In the lab, unstrained RuAs2 (Pnnm) shows a volume of 16.61 Å³/atom (diffraction).
Q: What does DFT-r2SCAN give for anduoite (RuAs2) (ε_[010] = +1.5%, uniaxial)?
A: The average volume per atom is 17.0 Å³ per atom.

Task: estimate the DFT (LDA) result for double perovskite Ba2ScNbO6.
Answer: average volume per atom 13.5 Å³ per atom

Q: What does PBE+D3(BJ) give for rhombohedral Hf2TiSe6 (#148) (ε_[11-20] = +1.2%, uniaxial)?
A: The average volume per atom is 23.2 Å³ per atom.

Q: What does MACE-MPA-0 (machine-learned potential) give for tetragonal PtNiGa2 (#123) ((001)-plane biaxial strain: +1.2%) (remark: doubtful: it relaxed to a cell whose proportions differ from the given one's by over 8%)?
A: The average volume per atom is 14.0 Å³ per atom.

Q: What does vdW-DF-C09 give for MoC (F-43m)?
A: The average volume per atom is 12.7 Å³ per atom.

Task: estimate the PBE+D3(BJ) result for trigonal Ga4Se3S (#156).
Answer: average volume per atom 23.8 Å³ per atom

Q: What does Tersoff (force field) give for monoclinic Si5Ge7 (#8) (pressurized to 3 GPa)?
A: The average volume per atom is 20.8 Å³ per atom.

In the lab, Mo (Im-3m) shows a volume of 15.57 Å³/atom (diffraction).
Task: estimate the DFT (LDA) result for tetragonal Mo (#139).
Answer: average volume per atom 15.3 Å³ per atom

Q: What does DFT-PBEsol give for tetragonal CuIn3As2Se2 (#115)?
A: The average volume per atom is 26.2 Å³ per atom.

Task: estimate the DFT-PBEsol result for trigonal Ga3BP3Sb (#156).
Answer: average volume per atom 19.6 Å³ per atom

Task: estimate the PET-MAD-S 1.6+D3(BJ) (machine-learned potential) result for monoclinic W3MoS2Se6 (#6) (ε_[010] = +3%, uniaxial).
Answer: average volume per atom 20.5 Å³ per atom

In the lab, TaCo2 (Fd-3m) shows a volume of 12.59 Å³/atom (diffraction).
Q: What does DFT-PBE give for C15 TaCo2?
A: The average volume per atom is 12.6 Å³ per atom.